DFT results

| formula | symmetry | system | theory | cell volume per atom [Å³/atom] | measured |
|---|---|---|---|---|---|
| FrBiBr6 | R-3, no. 148 | - | PET-MAD-S 1.6 (machine-learned potential) | 35.5 | - |
| SrCuSeF | P4/nmm | - | DFT (PBEsol) | 17.6 | volume 18.25 Å³/atom (diffraction) |
| K2BaMnBr6 | P-3m1, no. 164 | - | HSE06 hybrid DFT | 41.1 | - |
| NaYSSe | R3m | - | HSE06 hybrid DFT | 24.1 | - |
| Mn2Fe4Al3In3 | I4/mmm, no. 139 | - | HISS | 16.7 | - |
| TaCr2 | Fd-3m, no. 227 | -1% uniaxial strain parallel to [111] | BEEF-vdW | 13.8 | unstrained TaCr2 (P63/mmc): volume 14.11 Å³/atom (diffraction) |
| AgCu8 | I4/mmm, no. 139 | (001) biaxial strain, ε = +0.8% | DFT (PBEsol) | 12.0 | - |
| ZrNbSn | I4/mmm, no. 139 | (110) biaxial strain, ε = +3% | DFT-LDA | 21.4 | - |
| Mo4S7Se | Cm, no. 8 | - | HSE06+D3(BJ) | 16.9 | - |
| GeTiO4 | Pmmm, no. 47 | - | PET-MAD-S 1.6 (machine-learned potential) | 9.9 | - |
| MgCu | Cmcm, no. 63 | - | r2SCAN meta-GGA | 15.8 | - |
| Ni2Cu2Al | I4/mmm, no. 139 | (001) biaxial strain, ε = -1% | r2SCAN meta-GGA | 11.3 | - |